First-principles data

Within r²SCAN+rVV10, tetradymite (Bi2Te2S) [R-3m] is found to have a compression modulus of 30 GPa.

a (010)-oriented orthorhombic LiSi2N3 surface [#36] was studied in r²SCAN+rVV10, where its specific surface energy equals 2.32 J m-2.

Within r²SCAN+rVV10, the (01-11) surface of Pd2In3 [P-3m1] is found to have a work function of 4.28 eV.

a (100)-oriented tetragonal SnBeCu2Te4 surface [#82] was studied in r²SCAN+rVV10, where its specific surface energy equals 0.64 J m-2.

When CdSnP2 (I-42d) is measured, the density is 4.85 g/cm³ (chalcopyrite, 298 K, X-ray). chalcopyrite CdSnP2 [I-42d] was studied in r²SCAN, where its ρ_calc equals 4.77 g/cc, its energy relative to the most stable decomposition products equals -27 meV atom⁻¹ and its atomisation energy per atom equals 2.95 eV atom⁻¹.

As measured, InYBa2Se5 (Cmc21) has a band gap of 2.31 eV (powder, diffuse reflectance). Within HSE06, orthorhombic InYBa2Se5 [#36] is found to have a computed electronic band gap of 2.11 eV.

Within PBEsol, rhombohedral GaNiBa2 [#160] is found to have a volume per atom of 34.2 A^3/atom.

η6-Cu5Sn4 [C2] was studied in r²SCAN, where its volume per atom equals 17.5 A^3/atom.

Within r²SCAN, a (111)-oriented tetragonal V2B surface [#87] is found to have a work function of 3.92 eV.

Within r²SCAN+rVV10, the (013) surface of Ag2SbSe3 [Pnma] is found to have a work function of 5.39 eV.

a (101)-oriented orthorhombic diarsenic trisulfide surface [#62] was studied in r²SCAN+rVV10, where its specific surface energy equals 0.23 J m-2.

orthorhombic rubidium difluorophosphate [#62] was studied in PBEsol, where its pressure derivative of the highest zone-centre vibrational frequency equals 6.05 cm⁻¹ per GPa, its Gruneisen parameter of the highest-frequency Gamma-point phonon equals 0.06, its Raman pressure coefficient ∂ω/∂p (highest-frequency Raman line) equals 6.05 cm⁻¹ per GPa, its smallest zone-centre mode Grüneisen parameter γ_i (ω > 50 cm⁻¹) equals -0.05, its bulk modulus B under hydrostatic conditions equals 13 GPa and its highest zone-centre vibrational wavenumber excluding the longitudinal-optical (LO) shift equals 1284 cm^-1.

Within r²SCAN, trigonal Zn2CaSb2 [#164] is found to have a ρ_calc of 5.40 g/cc, an energy relative to the most stable decomposition products of -42 meV atom⁻¹ and an atomisation energy per atom of 2.58 eV atom⁻¹.

Within HSE06+D3, monoclinic CaSe3O8 [#15] (temperature: 300) is found to have a component of the lattice thermal conductivity tensor along c at room temperature (DFT-HSE06, BTE) of 5.55 W m-1 K-1.

Within phonons alone in r²SCAN, at 300 K, Sc4Se3S [Cmmm] is found to have an electronic mean free path ℓ at room temperature from r²SCAN, with any spin–orbit coupling correction included of 3.2 nm and an electron-phonon resistivity ρ_e-ph at room temperature of 57.89 μΩ·cm.

As measured, Pd3Ti2 (Cmcm) has a volume of 15.33 Å³/atom (diffraction). orthorhombic Pd3Ti2 [#63] was studied in PBEsol, where its volume per atom equals 15.1 A^3/atom.

Within r²SCAN, hexagonal FeNbGe [#189] is found to have a heat of formation of -0.35 eV atom⁻¹.

CuMg2AlSe4 [I-42m] was studied in HSE06, where its computed direct gap E_g^dir equals 2.76 eV and its computed energy gap including spin-orbit interaction equals 2.71 eV.

Zr4AuIn3 [P4/mmm] was studied in the bands' velocities (r²SCAN, with PBEsol's spin-orbit correction), where its unscreened plasma frequency ω_p from the r²SCAN functional equals 3.91 eV.

tetragonal ordered Hg0.2Cd0.8 [#139] was studied in r²SCAN, where its ρ_calc equals 9.60 g/cc, its energy relative to the most stable decomposition products equals 5 meV atom⁻¹, its atomisation energy per atom equals 0.95 eV atom⁻¹ and its DOS at E_F equals 0.29 per eV per atom.

tetragonal Nb2TaB2 [#127] was studied in Eliashberg theory (on r²SCAN's linear response, with PBEsol's spin-orbit correction), where its Sommerfeld constant from r2SCAN with any spin-orbit coupling correction included equals 3.87 mJ/(mol K²), its anisotropic Eliashberg T_c (r2SCAN, with any spin-orbit correction) equals 0.0 K, its electron-phonon coupling parameter λ_el-ph equals 0.21, its superconducting critical temperature T_c from the isotropic Eliashberg equations equals 0.0 K, its λ × mean-squared phonon energy from r2SCAN (SOC correction included, if any) equals 310 meV² and its Allen-Dynes logarithmic average frequency ω_ln (r2SCAN, any SOC correction included) equals 30.9 meV.

Within r²SCAN+rVV10, a (31-1)-oriented monoclinic CuNb2Si2 surface [#12] is found to have a specific surface energy of 2.13 J m-2.

In experiments on Ag3VO4 (C2/c), the volume is 14.58 Å³/atom (100 K, diffraction). beta-silver orthovanadate was studied in r²SCAN, where its volume per atom equals 15.2 A^3/atom.

Within r²SCAN, monoclinic VHfO4 [#13] (temperature: 300) (remark: without scattering by spins) is found to have a lattice contribution to the thermal conductivity at room temperature, maximized over direction (Boltzmann equation, r2SCAN functional) of 10.12 W m-1 K-1, an average LTC at room temperature excluding isotope scattering, from r2SCAN Boltzmann transport calculations of 8.75 W m-1 K-1, a lattice thermal conductivity along the a axis at room temperature from the Boltzmann transport equation with r2SCAN of 9.94 W m-1 K-1, a b-axis lattice thermal conductivity at room temperature from the Boltzmann transport equation with r2SCAN of 6.48 W m-1 K-1 and a c-axis phonon thermal conductivity κ_ph at room temperature (Boltzmann transport equation, r²SCAN meta-GGA) of 9.68 W m-1 K-1.

monoclinic NbMgLaSrO6 [#7] was studied in r²SCAN, where its heat of formation equals -3.33 eV atom⁻¹.

Within r²SCAN's bands fitted to HSE06's (with spin-orbit coupling), trigonal ScY2N3 [#164] is found to have an electronic band gap used (HSE06 hybrid functional, spin-orbit effects included) of 0.97 eV.

Within mBJ, chalcopyrite cadmium silicon diarsenide [#122] is found to have a computed TB-mBJ direct–fundamental bandgap difference ΔE_g of 0.00 eV.

Nd5Mg [R32] was studied in r²SCAN+rVV10, where its heat of formation equals -0.02 eV atom⁻¹.

Within r²SCAN+rVV10, averaged at 300 K, 2H-cadmium(II) iodide [#164] is found to have a mean hole effective mass m_h* of 0.91 m_0.

Within r²SCAN with the gap of HSE06, with independent particles, orthorhombic Sn3TiO8 [#71] is found to have a 248 nm k value of the film of 0.38 and a refractive index n of the film at 248 nm of 2.89.

Fe6Ga [C2/m] was studied in r²SCAN, where its volume per atom equals 11.9 A^3/atom.

orthorhombic ordered MgSn0.5Ge0.5N2 [#31] was studied in AMSET without the carriers' screening of phonons (r²SCAN's bands fitted to HSE06's, with spin-orbit coupling), where its fraction of electron scattering due to polar phonons in the pure crystal at room temperature equals 64 %, its ratio of the maximum n-type power factor along the best axis to the worst-axis power factor at the same carrier concentration (AMSET, 300 K) equals 1.3, its AMSET-calculated best-axis power factor (PF) at room temperature, maximized over electron concentration equals 4.7 μW/(cm K²), its electrical conductivity at an electron concentration of 10¹⁹ cm⁻³ and 300 K (AMSET) equals 285 S/cm and its AMSET carrier mobility at an n-type doping level of 10¹⁹ cm⁻³ and T = 300 K equals 178 cm²/Vs.